r2SCAN gives SnZr3 (Pm-3m) a lattice constant a of 4.468 Å, a density of 7.304 g/cm³ and a mean distance to the nearest neighbour of 3.159 Å.

r2SCAN gives Ni2Sc2Ge (Immm) ((010) plane strained biaxially by +3%) a lattice constant a of 4.132 Å, a lattice constant b of 4.936 Å, a lattice constant c of 7.976 Å, a density of 5.714 g/cm³, a mean distance to the nearest neighbour of 2.522 Å and a shortest distance from Ni to its first shell of neighbours of 2.351 Å.

r2SCAN predicts that AuScO2 (R-3m) ((0001) plane strained biaxially by +3%) has a lattice constant a of 3.343 Å, a lattice constant c of 17.97 Å, a density of 7.848 g/cm³, a mean distance to the nearest neighbour of 2.066 Å, a shortest distance from Au to its first shell of neighbours of 2.037 Å and a longest distance from Au to its first shell of neighbours of 2.037 Å.

HSE06 gives TlKH2F4 (I422) a lattice constant a of 5.830 Å, a lattice constant c of 7.163 Å, a density of 4.386 g/cm³ and a mean distance to the nearest neighbour of 1.571 Å.

r2SCAN+D3(BJ) predicts that 1T-titanium(IV) sulfide (P-3m1) (-2% [11-20] uniaxial strain) has a lattice constant a of 3.396 Å, a lattice constant c of 5.719 Å, a density of 3.295 g/cm³, a mean distance to the nearest neighbour of 2.403 Å, a shortest distance from Ti to its first shell of neighbours of 2.403 Å and a longest distance from Ti to its first shell of neighbours of 2.421 Å. Experiment gives unstrained TiS2 (CdI2 type, P-3m1) a = 3.405, c = 5.687 Å. Experiment gives unstrained TiS2 (P-3m1) a density of 3.28 g/cm³.

HSE06 predicts that In3Al4P4As3 (R3m) (at 2 GPa) has a lattice constant a of 4.025 Å, a lattice constant c of 69.22 Å, a density of 4.110 g/cm³, a mean distance to the nearest neighbour of 2.428 Å, a shortest distance from P to its first shell of neighbours of 2.341 Å and a longest distance from P to its first shell of neighbours of 2.541 Å.

r2SCAN predicts that delafossite silver aluminum oxide (R-3m) (pressurized to 6 GPa) has a lattice constant a of 2.844 Å, a lattice constant c of 18.24 Å, a density of 6.505 g/cm³, a mean distance to the nearest neighbour of 1.946 Å, a shortest distance from Ag to its first shell of neighbours of 2.087 Å and a longest distance from Ag to its first shell of neighbours of 2.087 Å. As measured, AgAlO2 (R-3m) at ambient pressure has a = 2.89, c = 18.27 Å.

r2SCAN gives BiNbO4 (bismuth orthoniobate) (Cmc2_1) (+1.5% [010] uniaxial strain) a lattice constant a of 3.906 Å, a lattice constant b of 15.33 Å, a lattice constant c of 5.641 Å, a density of 7.195 g/cm³, a mean distance to the nearest neighbour of 2.018 Å and a shortest distance from Bi to its first shell of neighbours of 2.263 Å. Experimentally, unstrained BiNbO4 (phase not stated) has a density of 7.297 g/cm³ (from XRD lattice parameters).

PBEsol gives BaNiO3 (P63mc) (+1.5% uniaxial strain along [11-20]) a lattice constant a of 5.586 Å, a lattice constant c of 4.787 Å, a density of 6.203 g/cm³, a mean distance to the nearest neighbour of 2.052 Å, a shortest distance from Ba to its first shell of neighbours of 2.794 Å and a longest distance from Ba to its first shell of neighbours of 3.542 Å. In the lab, unstrained BaNiO3 (P63mc) shows a = 5.631, c = 4.808 Å (diffraction).

r2SCAN gives 2H-gallium(III) phosphide a lattice constant a of 3.842 Å, a lattice constant c of 6.336 Å, a density of 4.128 g/cm³, a mean distance to the nearest neighbour of 2.358 Å, a shortest distance from P to its first shell of neighbours of 2.358 Å and a longest distance from P to its first shell of neighbours of 2.369 Å. Experiment gives GaP (F-43m) a density of 4.13 g/cm³ (theoretical density). Experiment gives GaP (P63mc) a = 3.839, c = 6.34 Å (nanostructure, powder X-ray diffraction).

r2SCAN gives SnHgAg2Te4 (I-42m) a lattice constant a of 6.474 Å, a lattice constant c of 12.98 Å, a density of 6.383 g/cm³ and a mean distance to the nearest neighbour of 2.791 Å.

r2SCAN gives rock-salt TiN (Fm-3m) a lattice constant a of 4.232 Å, a density of 5.420 g/cm³, a mean distance to the nearest neighbour of 2.116 Å, a shortest distance from Ti to its first shell of neighbours of 2.116 Å and a longest distance from Ti to its first shell of neighbours of 2.116 Å. In experiments on it, a = 4.225 Å (NaCl type (B1)) and the density is 5.39 g/cm³ (cubic, 298 K, from lattice constants).

r2SCAN+D3(BJ) gives PtSnS2Te2 (P2/m) (-3.6% [100] uniaxial strain) a lattice constant a of 5.929 Å, a lattice constant b of 3.877 Å, a lattice constant c of 6.595 Å, a density of 6.971 g/cm³, a mean distance to the nearest neighbour of 2.535 Å and a shortest distance from Te to its first shell of neighbours of 2.687 Å.

r2SCAN predicts that Rh7Pt (Fm-3m) has a lattice constant a of 7.636 Å, a density of 13.66 g/cm³ and a mean distance to the nearest neighbour of 2.700 Å.

r2SCAN predicts that SnCdCu2STe3 (Cm) (pressurized to 1.5 GPa) has a lattice constant a of 8.516 Å, a lattice constant b of 8.539 Å, a lattice constant c of 7.277 Å, a density of 5.936 g/cm³, a mean distance to the nearest neighbour of 2.448 Å and a shortest distance from Cu to its first shell of neighbours of 2.269 Å.

r2SCAN predicts that Mg2BN2Br (C2/c) (at 2 GPa) has a lattice constant a of 9.108 Å, a lattice constant b of 6.588 Å, a lattice constant c of 6.387 Å, a density of 3.085 g/cm³, a mean distance to the nearest neighbour of 1.798 Å and a shortest distance from B to its first shell of neighbours of 1.332 Å. In the lab, Mg2BN2Br (C2/c) shows a = 9.151, b = 6.621, c = 6.476 Å (powder diffraction, on the paper's own axes). In the lab, Mg2BN2Br (monoclinic) at ambient pressure shows a density of 3.004 g/cm³ (powder, X-ray density).

r2SCAN gives GaInP2 (R-3m) a lattice constant a of 3.996 Å, a lattice constant c of 40.12 Å, a density of 4.426 g/cm³, a mean distance to the nearest neighbour of 2.344 Å and a mean distance from P to its nearest neighbour of 2.201 Å.

PBEsol gives BiNaO2 (C2/c) (remark: doubtful) a lattice constant a of 7.233 Å, a lattice constant b of 7.114 Å and a mean distance to the nearest neighbour of 2.201 Å. In the lab, BiNaO2 (C2/c) shows a = 7.392, b = 7.255, c = 5.882 Å (diffraction, on the paper's own axes).

r2SCAN gives TiLi2K2Se4 (C222) a lattice constant a of 6.090 Å, a lattice constant b of 13.27 Å, a lattice constant c of 6.059 Å, a density of 3.091 g/cm³, a mean distance to the nearest neighbour of 2.671 Å and a shortest distance from K to its first shell of neighbours of 3.500 Å.

r2SCAN predicts that Sn3SiGe4 (Amm2) (-0.5% biaxial strain in the (100) plane) has a lattice constant a of 4.242 Å, a lattice constant b of 8.422 Å, a lattice constant c of 11.97 Å, a density of 5.239 g/cm³, a mean distance to the nearest neighbour of 2.529 Å and a shortest distance from Si to its first shell of neighbours of 2.516 Å.

HSE06 gives Ga4NP2As (I-42m) a lattice constant a of 5.290 Å, a lattice constant c of 10.40 Å, a density of 4.904 g/cm³, a mean distance to the nearest neighbour of 2.144 Å, a shortest distance from N to its first shell of neighbours of 1.998 Å and a longest distance from N to its first shell of neighbours of 1.998 Å.

r2SCAN predicts that Al5NbTi2 (Pmmm) has a lattice constant a of 3.873 Å, a lattice constant b of 4.040 Å, a lattice constant c of 8.160 Å, a density of 4.208 g/cm³ and a mean distance to the nearest neighbour of 2.757 Å.

PBEsol predicts that Be2Cd2HgTe5 (R3m) has a lattice constant a of 4.325 Å, a lattice constant c of 54.13 Å, a density of 6.144 g/cm³ and a mean distance to the nearest neighbour of 2.604 Å.

r2SCAN predicts that CaO2 (calcium dioxide) (Immm) has a lattice constant a of 4.008 Å, a lattice constant b of 4.185 Å, a lattice constant c of 4.581 Å, a density of 3.115 g/cm³, a mean distance to the nearest neighbour of 1.805 Å and a shortest distance from Ca to its first shell of neighbours of 2.410 Å. When CaO2 (I4/mmm) is measured, the density is 3.23 g/cm³.